Computed values

(001)-oriented ZnSi₂PN₅ surface (P2₁, No. 4); r2SCAN; surface energy σ 1.51 J/m^2
ZnGa₂GeN₄ (I4̄, No. 82); DD-RSH-CAM with spin-orbit coupling; calculated energy gap 3.29 eV [expt.: ZnGa2GeN4 (alloy, P63mc): band gap 3.02 eV]